Computed values

Task: estimate the DFT-PBEsol result for Cd2MnS3 (P63mc) (+3% biaxial strain parallel to (11-20), zero out-of-plane strain) (remark: not the ground state).
Answer: net magnetization 0.83 μB/atom

Task: estimate the HSE06+BSE result for FrCdCl3 (Pm-3m) (+1.5% shear deformation between [110] and [001]).
Answer: n at 589 nm including e–h interaction 2.022

Task: estimate the hybrid DFT (HSE06) result for Zr2Mo2C3Si (Imm2).
Answer: DOS within ~0.2 eV of EF 0.420 states/eV per atom

Q: What does DFT (r2SCAN) give for Hf2VCN2 (Cm)?
A: The formation energy is -1.02 eV per atom.

Task: estimate the OFR2 result for Zr3ScAg4 (I4mm).
Answer: formation energy -0.16 eV per atom

Task: estimate the HISS+SOC result for ZnCdAs2O7 (Cc).
Answer: mean atomic volume 12.7 Å^3/atom

Task: estimate the HISS result for CdZn2Ga (P4/mmm).
Answer: calculated band-gap energy 0.00 eV

Q: What does evGW@r²SCAN give for ordered CdSe0.6Te0.4 (Imm2)?
A: The calculated band-gap energy is 1.40 eV.
Measurements on CdSe0.6Te0.4 (hexagonal, P63mc) find a band gap of 1.55 eV (film, optical absorption).

Q: What does HSE12s+SOC give for YRuGa (P-6m2)?
A: The calculated band-gap energy is 0.00 eV.

Q: What does DFT-PBEsol give for Y4AlGa3O12 (P-1)?
A: The static relative permittivity is 19.1.

Q: What does DFT (r2SCAN) give for MnPd2 (C2/m) (remark: not the ground state)?
A: The mean atomic volume is 15.0 Å^3/atom.

Task: estimate the rMS-RPBEl result for Rh3Sn (I4/mmm) (-2% biaxial strain in the (100) plane).
Answer: DOS within ~0.2 eV of EF 1.247 states/eV per atom and avg. Fermi velocity vF 2.149 10⁵ m/s

Task: estimate the rVV10 result for NbWS4 (P2/m) (remark: doubtful: the cell and its end members may not have kept one structure).
Answer: energy relative to the composition-weighted average of NbS2 and WS2 in their R-3m forms 2.859 meV/atom

Q: What does DFT (r2SCAN) give for SrMg2TeO6 (R-3)?
A: The static relative permittivity is 11.3.

Q: What does DFT (r2SCAN) give for BaSr3Bi2O (Immm) (remark: doubtful: the cell and its end members may not have kept one structure)?
A: The energy relative to the composition-weighted average of Ba4Bi2O and Sr4Bi2O in their I4/mmm forms is 56.60 meV/atom.

Q: What does DFT (r2SCAN) give for Al2O3 (Pbcn)?
A: The min. optical phonon freq. at Γ (imag. as negative) is 214.4 cm⁻¹, the relative permittivity εr (electronic contribution, averaged over directions) is 3.184 and the zero-frequency electronic refractive index (directional average) is 1.784.
Experimentally, Al2O3 (amorphous) has an electronic permittivity of 3.2. Experimentally, Al2O3 (rhombohedral, R-3c) has a refractive index of 1.75 (293 K).